Simulation summary

[r²SCAN+rVV10] Sr9C28O6 (#149): density = 3.94 g/cm³, energy above the convex hull of competing phases = 66 meV atom⁻¹, cohesive energy of the solid = 6.65 eV per atom, density of states at the Fermi level = 0.24 per eV per atom
[DFT (r2SCAN)] Zr8Pb5C6 (#160): net magnetic moment μ = 0.00 μB per atom
[r²SCAN+rVV10] TlSbSi2S6 (#15): volume = 27.7 Å3/atom
[DFT (r2SCAN)] ZrZn4(100) surface (#225): surface energy per unit area = 1.61 J m⁻²
[DFT (r2SCAN)] Mg4Hf2C (#164): net magnetic moment μ = 0.00 μB per atom
[DFT (r2SCAN)] dirhenium heptoxide (Re2O7) (#19): volume = 14.7 Å3/atom [measured: volume 14.38 Å³/atom (diffraction)]
[r²SCAN+rVV10] CaBeI4(012) surface (#14): surface energy per unit area = 0.20 J m⁻²
[hybrid DFT (HSE06)] Bi2AsS2 (#12): calculated band gap = 0.63 eV
[r²SCAN+D4] Ta9S (#129): modulus of elasticity in shear = 64 GPa, elastic modulus = 163 GPa
[r²SCAN+rVV10] CuHg2Be2GaTe6 (#5): formation energy from the elements = -0.30 eV per atom
[DFT (r2SCAN)] GeRuO4(100) surface (#65): surface energy per unit area = 1.23 J m⁻²
[DFT (r2SCAN)] ZrTiGe (#129): calculated band gap = 0.00 eV
[DFT (r2SCAN)] Sr2LaW2N6 (I4/mmm): calculated band gap = 0.00 eV
[hybrid DFT (HSE06)] alpha-lithium metaaluminate (#166): volume = 8.0 Å3/atom [measured: LiAlO2 (P41212): volume 10.52 Å³/atom (diffraction)]
[DFT (r2SCAN)] NaTi2(AsO4)3 (R-3c), neutral O vacancy, O-rich: formation energy = 2.28 eV
[hybrid DFT (HSE06)] Sr12Ga14O33 (#1): calculated smallest valence-to-conduction band separation at the same k-point = 3.70 eV, density = 4.20 g/cm³, energy above the convex hull of competing phases = 15 meV atom⁻¹
[HSEsol] Mg31BAsSe31 (#160): formation energy from the elements = -1.32 eV per atom
[DFT (r2SCAN)] VSbO5 (#2): density = 4.18 g/cm³, energy above the convex hull of competing phases = -35 meV atom⁻¹, cohesive energy of the solid = 5.04 eV per atom
[DFT (r2SCAN)] Na2AgTiCl6 (#163) (remark: the magnetic order is undecided): net magnetic moment μ = 0.10 μB per atom
[DFT (r2SCAN)] Co2Ru (Cmcm): density = 10.42 g/cm³, cohesive energy of the solid = 5.06 eV per atom, density of states at the Fermi level = 1.026 per eV per atom
[DFT (r2SCAN)] tricopper germanide (Cu3Ge) (#63): net magnetic moment μ = 0.00 μB per atom
[r²SCAN+rVV10, against HSE06's band edges] Zn3Se2S (#36), Li substituting for Zn: distance of the deepest charge transition level from the closer band edge = 0.19 eV, dopant acceptor level above the VBM = 0.19 eV
[DFT (r2SCAN)] Ag8Ru8O27 (#1): formation energy from the elements = -0.74 eV per atom
[r²SCAN+rVV10] ScAsS(110) surface (#129): E_vac − E_F = 4.51 eV
[r²SCAN+rVV10] MnTh2N3(001) surface (#71): E_vac − E_F = 2.57 eV
[r²SCAN+rVV10] Hg2CdTe3 (#9): net magnetic moment μ = 0.00 μB per atom
[the study of a defect (r²SCAN, against HSE06's band edges, with one trapped carrier's self-interaction removed)] ZrTe2O8 (#15), interstitial K atom: defect formation energy for a midgap Fermi level, minimized over the allowed atomic chemical potentials = -0.11 eV, formation energy of interstitial K at mid-gap, referenced to elemental K = -4.24 eV
[revTPSS] Sr4Sb2O (I-42d): net magnetic moment μ = 0.00 μB per atom
[hybrid DFT (HSE06)] KGdHfO4 (#113): calculated smallest valence-to-conduction band separation at the same k-point = 5.35 eV
[DFT (r2SCAN)] Zr6Ti12TaSbO40 (#3): volume = 10.8 Å3/atom
[r²SCAN+U] WMoO6 (#14), interstitial Cu atom (remark: may include the filling of a band): binding energy E_b of one inserted Cu atom = -0.71 eV
[r²SCAN+U] W2O3(PO4)2 (#14): volume = 12.8 Å3/atom